Calculated properties

formula & symmetry & system & theory & remark & energy of formation [eV/atom] & experiment \\
\hline
Hf7TiTa4Fe4 & #12 & - & r2SCAN meta-GGA & - & 0.0 & - \\
Hf8Sn & #139 & - & r²SCAN+SOC & doubtful: it includes the strain energy of another functional's geometry & -0.1 & - \\
Rb3LuF6 & #12 & - & r2SCAN meta-GGA & - & -3.5 & - \\
InGaNb2O8 & #3 & - & OFR2 & - & -2.4 & - \\
Hf3GeO8 & #3 & - & r2SCAN meta-GGA & - & -3.4 & - \\
LaRuGe & #129 & - & HSE06 hybrid DFT & doubtful: it includes the strain energy of another functional's geometry & -0.8 & - \\
InAlSeS & #62 & - & r²SCAN+rVV10 & - & -0.8 & - \\
low quartz (silicon dioxide) & - & - & HSE06 hybrid DFT & - & -3.0 & formation enthalpy = -910.9 kJ/mol, or -3.147 eV/atom (298 K, Kubaschewski thermochemical tables) \\
LaCuIn & P-62m & - & HSE06 hybrid DFT & doubtful: it includes the strain energy of another functional's geometry & -0.5 & - \\
Nb2NiSi2 & #71 & - & PET-OMat-S (machine-learned potential) & - & -0.7 & - \\
MgCdZnS3 & #186 & - & DFT-LDA & doubtful: it includes the strain energy of another functional's geometry & -1.0 & - \\
RuAgCu2 & P3m1 & - & GGA-PBEsol & - & 0.3 & - \\
Co2NiPtCu6 & #6 & - & HSE06 hybrid DFT & doubtful: the cell isn't fully relaxed & -0.1 & - \\
MgAgInSe3 & #8 & - & optB88-vdW & doubtful: it includes the strain energy of another functional's geometry & -0.7 & - \\
SrThBr6 & #51 & freestanding sheet, 1 monolayer & r²SCAN+rVV10 & doubtful: it includes the strain energy of another functional's geometry & -2.3 & - \\
Ba2Sr3Au2O8 & #42 & - & HSE06 hybrid DFT & - & -2.0 & - \\
Sc6Pb2S & P-3m1 & - & AM05 & doubtful: it includes the strain energy of another functional's geometry & -0.7 & - \\
Pt3TeSe3S2 & #8 & - & r²SCAN+D3(BJ) & - & -0.4 & - \\
Rb3Mn2Br7 & I4/mmm & - & PET-OMat-S (machine-learned potential) & not the ground state & -1.4 & - \\
ordered CrSn0.5Si1.5 & #5 & - & GGA-PBEsol & - & 0.0 & - \\
Cu2AlGaO4 & #44 & - & GGA-PBEsol & - & -1.8 & - \\
Sc6GaN7 & #139 & - & r2SCAN meta-GGA & - & -1.9 & - \\
Al2Si2O7 & #12 & - & r2SCAN meta-GGA & - & -3.1 & Al2Si2O7 (metakaolinite): formation enthalpy = -792.7 kcal/mol (298 K) \\
GeTiTe3 & #148 & freestanding sheet, 1 monolayer & r²SCAN+D3(BJ) & doubtful & -0.4 & - \\
Y2CuAl3 & #8 & - & r2SCAN meta-GGA & - & -0.5 & - \\
ThCr2Si2-type NpFe2Ge2 & - & - & PET-OMat-S (machine-learned potential) & - & -0.2 & - \\
Ni4Pt4Cu & #139 & - & GGA-PBEsol & - & 0.0 & - \\
Cr2TaNbC4 & #166 & - & SevenNet-0 (machine-learned potential) & - & -0.2 & - \\
LiSr4Ta2NbO12 & #139 & - & SCAN & doubtful: it includes the strain energy of another functional's geometry & -3.2 & - \\
FeNi4Al3 & #65 & - & r2SCAN meta-GGA & not the ground state; doubtful & -0.5 & - \\
Sc4PdAg3 & P4/mmm & - & HSE06 hybrid DFT & doubtful: it includes the strain energy of another functional's geometry & -0.5 & - \\
La2Pt2SiGe3 & #38 & - & PET-MAD-S 1.6 (machine-learned potential) & - & -1.0 & - \\